AuZn2 (I4/mmm) was studied in WC, where its calculated band gap equals 0.00 eV.

InAl3AsBi3 (Cm) (-2.4% biaxial strain in the (001) plane) was studied in PBEsol, where its calculated band gap equals 0.00 eV.

TaNbP2 (Imm2) (+3% biaxial strain in the (100) plane) was studied in HSEsol, where its calculated band gap equals 0.00 eV.

La3Al3N2O6 (Cm) was studied in HSE06@PBE, where its calculated band gap equals 3.70 eV.

SiGe (R-3m) (+0.75% biaxial strain in the (0001) plane) was studied in HSE06, where its calculated band gap equals 1.04 eV. Experiment gives Si0.5Ge0.5 (alloy, amorphous) an optical gap of 1.43 eV (film, hydrogenated a-Si,Ge:H, about 50 at.% Ge, magnetron sputtered, Tauc plot).

Within r2SCAN+D4+SOC, Rb6BiAs (P4/mmm) (at 4.5 GPa) is found to have a calculated band gap of 0.99 eV.

Within rev-vdW-DF2, ZnGeO2 (Cmc21) (at 1.5 GPa) is found to have a calculated band gap of 1.33 eV.

A sheet of PbPSe3 (on the lattice of PbPTe3) was studied in HSE06@PBE, where its calculated band gap equals 1.70 eV.

cubic perovskite barium titanate (started as Pm-3m) was studied in PBE, where its calculated band gap equals 1.67 eV. As measured, it has a band gap of 3.41 eV (thermal gap from high-temperature equilibrium conductivity (above 600 C), conductivity minimum vs PO2).

Within PBEsol, Ru4IrCu3Al6 (Amm2) (+1.5% biaxial strain in the (001) plane) is found to have a calculated band gap of 0.00 eV.

Within mBJ, MgZn2O3 (P3m1) (at 2 GPa) is found to have a calculated band gap of 3.03 eV. As measured, MgZn2O3 (alloy, P63mc) has a band gap of 3.99 eV (film, optical transmission).

double perovskite MgLa2TiO6 was studied in rVV10, where its calculated band gap equals 3.17 eV.

Within PBEsol, VN (P63mc) (at 9 GPa) is found to have a calculated band gap of 0.00 eV. Experimentally, VN (NaCl type, Fm-3m) at ambient pressure has a band gap of 0 eV (a metal, no gap).

Within PBE+U, PrBi2O4I (P4/mmm) (at 16 GPa) is found to have a calculated band gap of 0.16 eV.

Within HSE06@PBE, SnSi3O8 (Cmmm) (-1.2% uniaxial strain along [100]) is found to have a calculated band gap of 5.45 eV.

Within PBEsol, Ti2Fe4SnC (R-3m) is found to have a calculated band gap of 0.00 eV.